Calculated properties

YAsS (Cmce, orthorhombic) | DFT-r2SCAN | energy of formation -1.79 eV/atom
aluminium oxide hydroxide (AlO(OH)) (P6₃mc, hexagonal) | r²SCAN+rVV10 | shear modulus 67 GPa | Young's modulus 172 GPa; vs experimental value: AlO(OH) (Pmn21): shear modulus 145.2 GPa (single crystal, Brillouin scattering)
ZrOSe (P4/nmm, tetragonal) | r²SCAN+rVV10 | energy of formation -2.67 eV/atom
La₂Pd₆Ge (Fm3̄m, cubic) | DFT-r2SCAN | energy of formation -0.83 eV/atom